Simulation summary

r2SCAN run on Mn5Ge3 (space group I4/mcm, tetragonal) (remark: doubtful: the reference from which the result counts may be unsound) finished: formation energy = -0.17 eV per atom
PBEsol run on Ba3ZnP2O (space group P4/mmm, tetragonal) finished: formation energy = -1.25 eV per atom
vdW-DF-cx run on NbW3S3Se5 (space group P3m1, trigonal) (remark: doubtful: it includes the strain energy of another functional's geometry) finished: formation energy = -0.78 eV per atom
SOGGA run on C10H8 (space group P21/c, monoclinic) (remark: doubtful: it includes the strain energy of another functional's geometry) finished: formation energy = 0.01 eV per atom; vs measured: formation enthalpy 78.53 kJ/mol (298.15 K, combustion calorimetry)
PBEsol run on Fe7Co3PdNi3 (space group P4mm, tetragonal) finished: formation energy = 0.01 eV per atom
r²SCAN+rVV10 run on MnGeF4 (space group R-3m, rhombohedral) finished: formation energy = -2.42 eV per atom
r2SCAN run on Sc2CoGa (space group P4/mmm, tetragonal) finished: formation energy = -0.55 eV per atom
PBEsol run on Ce2Pd4CuGa3 (space group P-4m2, tetragonal) finished: formation energy = -0.64 eV per atom
r2SCAN run on Cr2AuSe4 (space group Fd-3m, cubic) finished: formation energy = -0.61 eV per atom
LDA run on Na2SrCdSb2 (space group P-4m2, tetragonal) (remark: doubtful: it includes the strain energy of another functional's geometry) finished: formation energy = -0.47 eV per atom
r2SCAN run on InAl2P2As (space group Imm2, orthorhombic) finished: formation energy = -0.58 eV per atom
r2SCAN run on TiZr3C3 (space group R3m, rhombohedral) finished: formation energy = -0.89 eV per atom
r2SCAN run on Ru2CuAl (space group P4/mmm, tetragonal) finished: formation energy = -0.16 eV per atom
r2SCAN run on ordered K0.5Rb2.5AuBr2 (space group C2/m, monoclinic) finished: formation energy = -1.47 eV per atom
HSE06 run on BeS (space group P42/mnm, tetragonal) finished: formation energy = -1.12 eV per atom; vs measured: BeS (zincblende, F-43m): formation enthalpy -56 kcal/mol (298.15 K, solution calorimetry)
PET-OMat-S (machine-learned potential) run on MgZrNi2 (space group P42/mmc, tetragonal) finished: formation energy = -0.28 eV per atom
r2SCAN run on In3AsS3 (space group P21/m) finished: formation energy = -0.53 eV per atom
r²SCAN+D3(BJ)-ATM run on Zr5NbC5 (space group C2/m, monoclinic) finished: formation energy = -0.94 eV per atom
r²SCAN+rVV10 run on TaSn3S8 (space group P-3m1, trigonal) (remark: doubtful: it includes the strain energy of another functional's geometry) finished: formation energy = -0.72 eV per atom
r2SCAN run on Ba2ScBiO2Te3 (space group Cm, monoclinic) finished: formation energy = -2.00 eV per atom
PBEsol run on Sr2Bi2Se7 (space group Imma, orthorhombic) finished: formation energy = -0.75 eV per atom
LDA run on HfCr3C2N2 (space group R-3m, rhombohedral) (remark: not the ground state; doubtful: it includes the strain energy of another functional's geometry) finished: formation energy = -0.46 eV per atom
HSE06 run on CoMnO2F2 (space group Cmmm, orthorhombic) (remark: not the ground state; doubtful: it includes the strain energy of another functional's geometry) finished: formation energy = -1.94 eV per atom
rev-vdW-DF2 run on MnCoS2 (space group P-4m2, tetragonal) finished: formation energy = -0.65 eV per atom